DFT results

Within LDA, the (010) surface of Cd2HgSe2Te (Cm) (11.0 Å film) is found to have a theoretical bandgap energy of 0.73 eV. Within BLYP, La1 N2 O1 Ta1 (Fmmm, No. 69) is found to have a theoretical bandgap energy of 0.67 eV. Experiment gives La1 N2 O1 Ta1 (C2/m) a band gap of 1.99 eV (powder, diffuse reflectance). SrCaI4 (P2/m) was studied in HSE06+D3, where its theoretical bandgap energy equals 4.69 eV. Within HSEsol, C1 Cr1 Re1 Sc2 Si2 (P1, No. 1) is found to have a theoretical bandgap energy of 0.00 eV. Within MN15-L, the chromium molybdenum carbide CrMoC (Ima2, No. 46) is found to have a theoretical bandgap energy of 0.00 eV. Within HISS, Cu1 O1 Se1 Y1 (P4/nmm, No. 129) is found to have a theoretical bandgap energy of 2.93 eV. Experiment gives it an optical gap of 2.58 eV (polycrystal, bulk sample). Within r2SCAN, a (0001)-oriented surface of Sc-Pt-Zn-Ga compound ScPt2Zn2Ga2 (R-3m, No. 166) (t_film = 13.8 Å) is found to have a theoretical bandgap energy of 0.00 eV. Within HSEsol, a (001)-oriented surface of strontium rhodium antimonide Sr2Rh3Sb4 (Fmmm, No. 69) (t_film = 19.9 Å) is found to have a theoretical bandgap energy of 0.00 eV. Within HSE06, the Pu-Zn-Ga compound PuZnGa (Imma, No. 74) is found to have a theoretical bandgap energy of 0.00 eV. A (110)-oriented surface of calcium titanium tin oxide Ca2Ti2SnO8 (C2/m, No. 12) (t_film = 5.3 Å) was studied in HSE06, where its theoretical bandgap energy equals 4.89 eV. Within rev-vdW-DF2, ordered Sn0.375Ge0.625Se (Cm, No. 8) is found to have a theoretical bandgap energy of 0.62 eV. A (001)-oriented surface of cesium fluoride CsF2 (I4/mmm, No. 139) (t_film = 10.7 Å) was studied in r2SCAN, where its theoretical bandgap energy equals 0.00 eV. Within HSE06, a (010)-oriented surface of cesium rhodium oxide Cs4RhO4 (C2/m, No. 12) (t_film = 9.9 Å) is found to have a theoretical bandgap energy of 2.08 eV. Within HSE06, the rubidium potassium tantalum oxide Rb2KTa3O9 (P3m1, No. 156) is found to have a theoretical bandgap energy of 3.85 eV. A (001)-oriented surface of scandium palladium phosphide ScPdP (Pnma, No. 62) (t_film = 3.7 Å) was studied in HISS, where its theoretical bandgap energy equals 0.41 eV. A (001)-oriented surface of yttrium gold telluride Y5AuTe4 (I4/m, No. 87) (t_film = 12.1 Å) was studied in HSEsol, where its theoretical bandgap energy equals 0.00 eV. Within HISS, a (010)-oriented surface of strontium zirconium tin oxide Sr2ZrSnO6 (P21/c, No. 14) (t_film = 8.7 Å) is found to have a theoretical bandgap energy of 4.95 eV. Within HSE06, ordered In0.2Al0.8As0.6Sb0.4 (Imm2, No. 44) is found to have a theoretical bandgap energy of 1.61 eV. The (110) surface of Ta5W (P4/mmm) (9.2 Å film) was studied in vdW-DF3-opt1, where its theoretical bandgap energy equals 0.00 eV. A (11-20)-oriented surface of Sr-Ag-Cu compound SrAgCu (P-6m2, No. 187) (t_film = 6.7 Å) was studied in HSE06, where its theoretical bandgap energy equals 0.00 eV. Within r2SCAN, a (100)-oriented surface of Pd-Cu-In compound PdCuIn4 (I422, No. 97) (t_film = 9.9 Å) is found to have a theoretical bandgap energy of 0.00 eV. CoNiCu2 (C2/m) was studied in BEEF-vdW, where its theoretical bandgap energy equals 0.00 eV. Within HSE06, Cu4ZnCdSi2S4Se4 (P1) is found to have a theoretical bandgap energy of 1.97 eV. A (100)-oriented surface of strontium indium phosphide SrInP (P4/nmm, No. 129) (t_film = 10.7 Å) was studied in HSE06, where its theoretical bandgap energy equals 0.00 eV. A (110)-oriented surface of Y-Au-Ag-Al compound YAuAgAl (F-43m, No. 216) (t_film = 9.5 Å) was studied in optB88-vdW, where its theoretical bandgap energy equals 0.00 eV. Within HSE12s, a (010)-oriented surface of ruthenium silver oxide RuAgO4 (P-1, No. 2) (t_film = 4.8 Å) (remark: doubtful) is found to have a theoretical bandgap energy of 0.30 eV. Within r2SCAN, Cs5CuBi2 (R-3m) is found to have a theoretical bandgap energy of 0.86 eV. the strontium iodide SrI2 (R-3m, No. 166) was studied in evGW0@r2SCAN, where its theoretical bandgap energy equals 6.22 eV. A film, in (101) orientation, of Nb-Cu compound Nb2Cu (roughly 8 angstroms thick) was studied in HSE06, where its theoretical bandgap energy equals 0.00 eV. the Al-W compound Al2W5 (R-3m, No. 166) was studied in LDA, where its theoretical bandgap energy equals 0.00 eV. InAl2As3 (Cm) was studied in DD-r2SCANH, where its theoretical bandgap energy equals 2.05 eV. A film, in (100) orientation, of Pd-Au compound Pd8Au3 (thickness ≈ 8 Å, indexed as {510} in the underlying cubic cell, Ni substituted for the outermost Pd) was studied in r2SCAN, where its theoretical bandgap energy equals 0.00 eV.